Computed values

Formula, Space group, Case, Method, Remark, top zone-centre optical mode [cm-1], lab value
defect chalcopyrite CdAl2Se4, I-4, +2.4% biaxial strain in the (001) plane, PBEsol, without LO-TO splitting, 367, -
tetragonal TaRu, -, -, PET-OMat-S (machine-learned potential), without LO-TO splitting, 146, -
Sc2InAlN4, #12, "under uniaxial strain of +2.4% in the [100] direction, other dimensions fixed", PBE, without LO-TO splitting, 619, -
ZnLaYO4, #107, -, SevenNet-0 (machine-learned potential), without LO-TO splitting, 650, -
InPbTe, R-3m, -, LDA, without LO-TO splitting, 175, -
Cu2HgBr4, #121, -, LDA, without LO-TO splitting, 186, -
AlPO4, #82, -, r2SCAN, without LO-TO splitting, 1117, -
BaBC7, #38, -, PET-OMAD-S (machine-learned potential), without LO-TO splitting, 1417, -
Sn2Mo3Ge5, #119, -, PET-OMat-S (machine-learned potential), without LO-TO splitting, 370, -
GaAlAsSb, #156, at p = 0.5 GPa, PBEsol, without LO-TO splitting, 327, -
CdZnHg2Te4, #111, -, Stillinger-Weber (force field), without LO-TO splitting, 249, -
Ti4AlN3 MAX phase, -, -1% (0001) biaxial strain, PBEsol, without LO-TO splitting, 635, "unstrained Ti4AlN3 (P63/mmc): highest zone-centre phonon = 592 cm⁻¹ (300 K, Raman scattering)"
2H-WSe2, #194, +3% uniaxial strain parallel to [11-20], LDA, without LO-TO splitting, 307, unstrained WSe2 (P63/mmc): highest zone-centre phonon = 310 cm⁻¹ (resonant Raman scattering)
Sb2Te3, #166, -, r2SCAN+rVV10, without LO-TO splitting, 173, "highest zone-centre phonon = 165 cm⁻¹ (rhombohedral, Raman spectroscopy)"
VNbCSi, #160, -, PET-OMAD-S (machine-learned potential), without LO-TO splitting, 680, -
MgCdSn2O4, #38, -, MACE-MPA-0 (machine-learned potential), doubtful: it relaxed to a cell whose proportions differ from the given one's by over 8%; without LO-TO splitting, 489, -